C24H10F10Hg (P-1): theory against experiment

Volume: calculated: r²SCAN+rVV10 10.74 Å³/atom | measured: 11.86 Å³/atom (293 K, diffraction)